DFT results

| Formula | Space group | System | Functional | Remark | Calculated band gap [eV] | measured |
|---|---|---|---|---|---|---|
| thortveitite-type As2Mg2O7 | C2/m | uniaxial [010] strain of +2% | PBEsol0 | - | 5.99 | - |
| GeIrPtSi | Pm | ε_biax = +1.5% in the (010) plane, all other strains zero | r2SCAN+rVV10 | - | 0.00 | - |
| gold indium selenide AuInSe2 | R-3m | - | vdW-DF2 | - | 0.00 | - |
| Ti2Ag5 | I4/mmm | - | MS-B86bl | - | 0.00 | - |
| sodium uranium oxide Na4UO5 | I4/m | uniaxial [001] strain of +2.25%, laterally clamped | r2SCAN0 | - | 5.06 | - |
| C8Si5Ti3 | P3m1 | - | r2SCAN | - | 0.93 | - |
| Ag2GeO4Pb | P-6m2 | - | HSE06@PBE | - | 1.26 | - |
| potassium copper gold bromide K2CuAuBr6 | I4/mmm | - | LDA | - | 0.00 | - |
| AlAs2B4Sb3 | R3m | - | sX-LDA | - | 0.00 | - |
| SeTe2 | P63mc | uniaxial [0001] strain of -1.5% | HSE06+D3 | - | 0.79 | - |
| intermetallic Sc5Cu4Al | P4/mmm | uniaxial [100] strain of +4.5%, laterally clamped | HISS | - | 0.00 | - |
| intermetallic Nb3Co2Rh | Cm | at 6 gigapascals | optPBE-vdW | - | 0.00 | - |
| calcium scandium tantalum oxide Ca2ScTaO6 | Fm-3m | - | DD-RSH-CAM | - | 5.89 | - |
| sodium gallium oxide NaGaO2 | P63/mmc | - | PBEsol+D3(BJ) | - | 1.27 | - |
| Ca3SnNb2O9 | P-3m1 | - | sX-LDA | - | 0.00 | - |
| Cl6RaSi | R-3 | - | M05 | - | 5.35 | - |
| PtS3Se3Sn2 | P3m1 | at 4.5 gigapascals | CAM-B3LYP | doubtful: the step to a band edge, which was taken from another method's bands, may not hold here | 2.95 | - |
| C6H8N10O10 | P-1 | biaxially strained by -0.8% in the (010) plane | B3PW91 | - | 3.91 | - |
| Ba2AgLiTe2F2 | P-4m2 | +4.5% shear strain between [001] and [100] | HSE06 | - | 2.92 | - |
| AgAl2LiSe8Sn2 | Imm2 | uniaxial [001] strain of +0.5% | GW (G0W0@PBEsol) | - | 0.59 | - |
| intermetallic Pd2Ni3In2 | C2/m | - | PBEsol+DMFT | - | 0.00 | - |
| La3N3P2Zn2 | I4/mmm | - | HISS | - | 0.00 | - |
| Cs2GeClBr5 | I4mm | - | HSE06 | - | 2.30 | - |
| copper cadmium hafnium selenide Cu2CdHfSe4 | I-42m | uniaxial [001] strain of -0.5% | DD-RSH-CAM | - | 2.34 | - |
| 1T-PtS2 | P-3m1 | - | r2SCAN+D3(BJ) | - | 0.74 | band gap 0.7 eV (powder, quoted from Hulliger) |
| lanthanum gold selenide LaAuSe2 | Pc | constrained to the LaAuS2 lattice | PBEsol | doubtful: a control may not isolate what it is meant to, or may not be quite as described | 1.14 | - |
| ordered Al2Se2Te0.5S0.5 | Pmm2 | biaxially strained by +1.5% in the (100) plane | HSE06 | - | 3.22 | - |
| Zn4SnTe5 | Imm2 | - | HSE06 | - | 1.38 | - |
| Rb2SBr4 | I4/mmm | +1.5% shear strain between [100] and [001] | evGW@r2SCAN | - | 5.12 | - |
| vanadium copper silicide V2CuSi | Ama2 | - | PBEsol | - | 0.00 | - |
| titanium tantalum niobium germanide Ti3Ta2NbGe4 | Amm2 | biaxially strained by -1% in the (001) plane | r2SCAN | - | 0.00 | - |
| Cs2LuInI6 | P4/mmm | P4/mmm order with 67% unlike pairs | HSE06 | - | 1.77 | - |